In experiments on MgSiN2 (Pna21), the thermal conductivity is 23 W/(m K) (polycrystal, 300 K). According to Boltzmann equation in the hybrid HSE06, chalcopyrite magnesium silicon nitride (I-42d, tetragonal) (temperature: 300, grain: 20) has an average κ_L at 300 K (HSE06, BTE) of 63.14 W/mK, a HSE06 Boltzmann-transport lattice thermal conductivity κ_l along the poorest-conducting direction at 300 K of 57.81 W/mK, a lattice thermal conductivity anisotropy ratio κ_max/κ_min at 300 K (BTE, HSE06) of 1.14, a mean ratio of phonon linewidth to phonon frequency at 300 K from the Boltzmann equation with HSE06 force constants of 0.37 %, a fractional contribution of the wave-like channel to κ_ph at T = 300 K (BTE, HSE06 force constants) of 0.55 % and a HSE06 mean lattice thermal conductivity κ_lat at 300 K including boundary scattering in 20 nm grains of 13.7 W/mK.
At the r²SCAN level, CaMgZn2O4 (Cmc21, orthorhombic) shows a G of 30 GPa and an elastic modulus of 84 GPa.
At the HSE level, Rb2Pd3Te4 (Fmmm, orthorhombic) shows a computed minimum direct band gap of 1.35 eV, a computed E_g^SOC of 1.00 eV, a mass per unit volume of 5.63 g cm⁻³ and an energy relative to competing phases of -50 meV atom⁻¹.
At the HSE level, CaCu2SnO4 (C2/m, monoclinic) shows a computed minimum direct band gap of 2.27 eV.
At the GGA-PBEsol level, CaMg5Ta2O2N6 (Pc, monoclinic) shows a maximum longitudinal piezoelectric stress coefficient of 5.77 C m⁻², a maximum longitudinal piezoelectric strain coefficient of 60.7 pC/N, a maximum piezoelectric voltage constant g_33 of 117.4 mV m/N, a largest shear component of the piezoelectric tensor d_ij of 115.7 pC/N, a hydrostatic piezoelectric charge coefficient of 12.6 pC/N and a max. k_t² of 34.2 %.
At the r²SCAN level, Cr4C3N (Pmm2) shows a mass per unit volume of 6.62 g cm⁻³, an energy relative to competing phases of 116 meV atom⁻¹, a cohesive energy of the solid of 5.30 eV atom⁻¹ and a density of states at the Fermi level of 0.30 per eV per atom.
According to Boltzmann equation in r²SCAN+U, VF2 (vanadium(II) fluoride) (Pnma, orthorhombic) (temperature: 300) (remark: without scattering by spins) has a κ_l,avg (300 K, phonon BTE, r2SCAN+U) of 13.50 W/mK, a smallest eigenvalue of the κ_lat tensor (r2SCAN+U, T = 300 K) of 6.97 W/mK and a r2SCAN+U anisotropy ratio (max/min) of the lattice thermal conductivity at 300 K of 3.7.
According to GGA-PBEsol, Mg3Ir4Al (Im-3m, cubic) has a net spin moment of 0.0 μB/atom.